Calculated properties

Crystal; Space group; Case; Functional; Remark; Computed band-gap energy [eV]; measured
CSiO4; P321; -; MS2; -; 6.46; -
ordered LiCd0.5Zn0.5P; R3m; -1% biaxial strain in the (0001) plane; WC; -; 0.96; -
SiO2; P6222; +1.5% uniaxial strain along [1-100], other dimensions held; DFT-LDA; -; 5.42; unstrained SiO2 (phase not stated): band gap = 9.0 eV (indirect)
Sn6S5Se; Amm2; -; GGA-PBEsol; doubtful: the gap is so narrow that the bands may be crossed or inverted; 0.10; -
TiNbO4; P-4m2; at 6 GPa; HSE06 hybrid DFT; -; 0.00; -
nickel selenide (NiSe); -; two-dimensional (2D) nanosheet, +4% biaxial strain in its plane; GGA-PBE; -; 0.00; -
ordered Cd0.5Zn0.5Te; P-4m2; -; DFT-LDA; -; 0.89; -
Ga2PN; P-4m2; -; HSEsol; -; 0.26; -
In2GaAlO6; P-6m2; -; HSE06 hybrid DFT; -; 3.58; -
ordered Mg0.2Zn0.8O; Imm2; +2.4% uniaxial strain along [010]; HSE06@PBE; -; 2.86; Mg0.2Zn0.8O (wurtzite, P63mc): band gap = 3.58 eV (film, 300 K, UV-Vis transmittance and reflectance)
ordered W0.25Mo0.75O3; Pm; -; DFT-LDA; -; 0.90; -
cubic SrTiO3; -; +1% biaxial strain in the (111) plane; HSE06 hybrid DFT; -; 3.09; unstrained SrTiO3 (Pm-3m): band gap = 3.2 eV (bulk)
HfO2; P42/nmc; -; GW (G₀W₀@LDA); -; 6.53; HfO2 (phase not stated): band gap = 5.6 eV (approximate, gate dielectric)
GeBiSbTe4; -; two-dimensional (2D) nanosheet, +3% biaxial strain in its plane; PBE0@PBE; -; 1.11; -
calcium tin zirconium oxide (CaSnZr2O6); P4/mmm; -; GGA-PBEsol; -; 2.64; -
WSi2O6; C222; -; GGA-PBE; -; 0.29; -